DFT results

With HSE06, we obtain for Ba2HfTiO6 (P4mm) a computed least direct gap of 4.09 eV and a computed band gap with spin-orbit coupling of 4.05 eV. In the lab, BaHf0.5Ti0.5O3 (alloy, amorphous) shows an optical gap of 4.6 eV (film, direct allowed transition fit, spectroscopic ellipsometry). With r2SCAN, we obtain for Al1 Be1 Re3 Si4 (C2, #5) a volume of 12.7 Å³ per atom. Calculations on tristrontium uranate (P21/c, #14) with r2SCAN yield a magnetic moment of 0.00 μB per atom. With r2SCAN+rVV10, we obtain for LiMg2SbTe (P3m1) a magnetic moment of 0.00 μB per atom. With PBEsol, at 300 K with vibrations, we obtain for thorium hexaboride (Pm-3m, #221) a volume at 300 K with vibrations by PBEsol of 9.87 Å³ per atom. In experiments on ThB6 (Pm-3m), the volume is 9.80 Å³/atom (diffraction). Calculations on Pd1 Pt1 Y2 (Fm-3m, #225) with PBEsol yield a volume of 20.6 Å³ per atom. Calculations on Cs1 F2 Nb1 O2 (P4/mmm, #123) with r2SCAN+rVV10 yield a magnetic moment of 0.00 μB per atom. With PBEsol, we obtain for Ag1 P4 Sn3 (Pm-3m, #221) a bulk modulus of 91 GPa. With r2SCAN, we obtain for Na2BaZrS4 (I-42d) a magnetic moment of 0.00 μB per atom. With r2SCAN, we obtain for Ca1 Cl6 Li2 Mg1 (C2/m, #12) a density of 2.16 g/cm³, an energy above competing phases of 17 meV/atom and a cohesive energy of 3.76 eV/atom. Calculations on C5 Er1 Nb4 (P63/mmc, #194) with r2SCAN yield a formation energy of -0.59 eV per atom. Calculations on PtIn2 (Fm-3m) with PBEsol yield a resistivity at 300 K of a square wire 8 nm wide, with spin-orbit coupling of 17.6 μΩ cm.